DFT results

[PET-MAD-S 1.6 (machine-learned potential)] GaGe2In2ScSe6 (No. 5): V/N = 24.2 A^3/atom
[PBEsol] BiSeO (I4/mmm), +2% uniaxial strain along [001]: V/N = 20.5 A^3/atom
[HSE06] Ni2GeO4 (Fd-3m), -2% biaxial strain in the (001) plane: V/N = 9.7 A^3/atom
[r2SCANh] O7P4Pd2S5 (No. 1): V/N = 16.5 A^3/atom
[PET-MAD-S 1.6+D3(BJ) (machine-learned potential)] ClH3Si (No. 31): V/N = 16.1 A^3/atom
[SevenNet-l3i5 (machine-learned potential)] HgZnSn2Bi4 (I-4): V/N = 37.9 A^3/atom
[PBEsol] Cs4F3I (No. 221): V/N = 38.1 A^3/atom
[PBEsol] cubic KO3Ta, -2% [111] uniaxial strain: V/N = 12.6 A^3/atom [experiment: unstrained KO3Ta (Pm-3m): volume 12.69 Å³/atom (298 K, diffraction)]
[HSE06+D3(BJ)] Hf2S8SeTe (No. 2): V/N = 21.5 A^3/atom
[CHGNet 0.3.0 (machine-learned potential)] CdMg5S6 (No. 8): V/N = 23.6 A^3/atom
[vdW-DF3-opt2] Al2Ni2TaV (No. 115): V/N = 15.0 A^3/atom
[SevenNet-l3i5 (machine-learned potential)] YSc2AlN4 (Pm): V/N = 13.8 A^3/atom
[SCAN+rVV10] LuNi2P2 (P-3m1): V/N = 14.8 A^3/atom
[BEEF-vdW] ScPd2Au (P4/mmm): V/N = 17.0 A^3/atom
[rVV10] Sr2TeBr2 (R-3m): V/N = 36.9 A^3/atom
[r2SCAN-L] Cd2HgMgSe4 (No. 156): V/N = 28.7 A^3/atom
[optPBE-vdW] Mg4S3Se2Zn (No. 160): V/N = 24.0 A^3/atom
[r2SCAN] CsLiMgO2 (No. 12): V/N = 15.3 A^3/atom
[r2SCAN] HgSTe4Zn4 (No. 160), +1% [1-100] uniaxial strain: V/N = 28.1 A^3/atom
[r2SCAN] GaInN4Y2 (No. 160), +1.2% [11-20] uniaxial strain: V/N = 15.9 A^3/atom
[vdW-DF3-opt2] gray antimony (Sb): V/N = 31.2 A^3/atom [experiment: volume 29.96 Å³/atom (4 K, diffraction)]
[PBEsol] AlBr4I2MgTl (No. 5): V/N = 33.1 A^3/atom
[WC] GaPPt5 (No. 123): V/N = 15.0 A^3/atom
[PBEsol] Cl4CuGa (No. 82), (001)-plane biaxial strain: +1%: V/N = 25.5 A^3/atom [experiment: unstrained Cl4CuGa (P-42c): volume 24.90 Å³/atom (288 K, diffraction)]
[LDA] CS2 (No. 64), under 3 GPa: V/N = 17.9 A^3/atom
[LDA] SrCa2Al (P4mm): V/N = 33.4 A^3/atom
[rVV10] SeTeV4 (No. 74): V/N = 17.9 A^3/atom
[PBEsol] AlMoNb2 (No. 40): V/N = 16.3 A^3/atom
[HSE06] CsOsF6 (R-3): V/N = 19.7 A^3/atom
[HSE12] AuCFe2 (No. 12) (remark: doubtful): V/N = 12.7 A^3/atom
[PBEsol] BiNbO4 (No. 36): V/N = 13.7 A^3/atom [experiment: BiNbO4 (P-1): volume 13.55 Å³/atom (diffraction)]
[HSE06] CdO3Sr2 (No. 71): V/N = 15.7 A^3/atom